Task: estimate the HSE06 result for La1 O4 Pa1 in I41/amd, tetragonal.
Answer: calculated direct gap Eg^dir 4.65 eV, calculated energy gap including spin-orbit interaction 4.56 eV, ρ 8.68 g/cm^3 and E_compound − E_competing phases 39 meV/atom

Q: What does Boltzmann equation in PET-MAD, on a structure that the potential relaxed and DFT didn't give for Sr5Cu2O8 in P4/mnc (temperature: 300)?
A: The average κL at room temperature (MLIP, BTE) is 1.00 W m-1 K-1, the lattice contribution to the thermal conductivity at room temperature, maximum over all directions (Boltzmann transport, machine-learnt potential) is 1.33 W m-1 K-1, the min. principal κL (300 K, BTE, MLIP) is 0.83 W m-1 K-1, the lattice thermal conductivity anisotropy ratio κ_max/κ_min at room temperature (BTE, machine-learned potential) is 1.61, the average lattice thermal conductivity without isotope scattering at room temperature from the Boltzmann transport equation with a machine-learned interatomic potential is 1.02 W m-1 K-1 and the MLIP-BTE average phonon linewidth normalized by frequency at room temperature is 6.71 %.

Q: What does r²SCAN give for Cs2TeO3 in P-3?
A: The heat of formation is -1.62 eV/atom.

Task: estimate the r2SCAN+rVV10 result for Bi2Ti2O7 in Ima2.
Answer: modulus of rigidity (G) 35 GPa and modulus of elasticity 96 GPa

Q: What does HSEsol give for Bi2 Li2 Nb2 O9 in P-3c1, trigonal?
A: The magnetization M is 0.00 μ_B/atom.

Task: estimate the HSE06 result for IrB in F-43m.
Answer: magnetization M 0.00 μ_B/atom

Task: estimate the r²SCAN result for Os1 P2 Rh1 Sr1 in I-4m2, tetragonal.
Answer: magnetization M 0.00 μ_B/atom

Task: estimate the r2SCAN+U result for Cu1 Nd1 O3 in Pnma, orthorhombic.
Answer: mean atomic volume 12.3 A^3/atom

Q: What does TASK give for Be5 O6 Zn1 in P31m, trigonal?
A: The calculated smallest vertical gap minus fundamental gap at the TASK level is 0.06 eV.

Q: What does PBEsol give for Al1 Sb1 in P-421m, tetragonal (carriers: holes, per-atom: 0.1)?
A: The critical temperature for superconductivity with p-type doping of 0.1 holes per atom is 15.6 K, the Tc (anisotropic, 0.1 holes/atom) is 15.6 K, the electron-phonon coupling strength at a hole concentration of 0.1 per atom is 1.80 and the Allen–Dynes logarithmic average frequency (0.1 holes/atom) is 7.9 meV.

In the lab, Cd1 S1 (hexagonal (greenockite)) shows a band gap of 2.42 eV (direct).
Task: estimate the HSE06 result for Cd1 S1 in R3m, rhombohedral.
Answer: calculated band gap 2.14 eV

Q: What does an independent-particle absorption spectrum (r2SCAN, shifted to HSE06's gap) give for BAsO3 in Pna21 (gap: HSE06, wavelength: 355, thickness: 500)?
A: The calculated offset of the absorption edge above Eg is 0.03 eV, the refractive index n (λ = 355 nm) is 1.71 and the birefringence (λ = 355 nm) is 0.145.

Task: estimate the r2SCAN+rVV10 result for Se1 Sn2 Te1 in P21/c, monoclinic.
Answer: heat of formation -0.37 eV/atom

Q: What does r²SCAN give for Hf1 O1 Se1 in P213, cubic?
A: The heat of formation is -2.61 eV/atom.

Experiment gives Ag2SiO3 (P212121) a volume of 13.35 Å³/atom (diffraction).
Task: estimate the r²SCAN result for Ag2SiO3 in P212121.
Answer: mean atomic volume 13.4 A^3/atom

Q: What does r²SCAN give for Al1 Ge1 in Pmma, orthorhombic?
A: The current spin polarization P (majority minus minority) is 0.00 %, the lowest plasma frequency ωp along any direction is 1.78 eV, the largest principal plasma frequency is 6.49 eV, the product of bulk resistivity and electron mean free path is 17.5 10⁻¹⁶ Ω m², the ρ0λ along the optimal transport axis is 11.7 10⁻¹⁶ Ω m² and the resistivity–mean free path product along the least favorable axis is 105.6 10⁻¹⁶ Ω m².